Computed values

orthorhombic Sc$_2$LuCs$_3$O$_6$ (Pna2$_1$); r2SCAN; enthalpy of formation -2.9 eV per atom
orthorhombic C$_3$N$_4$ (Cmcm); r2SCAN+rVV10; calculated Kane energy at the minimum direct band gap 0.01 eV
monoclinic PON (C2); r2SCAN; enthalpy of formation -1.3 eV per atom [expt.: PON (alloy, I-42d): formation enthalpy = -371.7 kJ/mol, or -1.284 eV/atom (298 K, high-temperature solution calorimetry in sodium molybdate melt)]
FrBaP (P4/nmm); HSE06; calculated band gap 1.4 eV
tetragonal Pd$_5$NiLa$_2$ (P4/mmm); r2SCAN; calculated band gap 0.0 eV
ZnK2Br4 (P21, monoclinic); r2SCAN+rVV10; density ρ 3.43 g/cm3; energy relative to the most stable decomposition products -18 meV atom⁻¹; cohesive energy 2.95 eV per atom
orthorhombic FeBaNaH$_7$ (Pmn2$_1$); r2SCAN; total magnetic moment per atom 0.0 μB/atom
KIrTe2 (R-3m); r2SCAN+rVV10; volume per atom 28 Å³/atom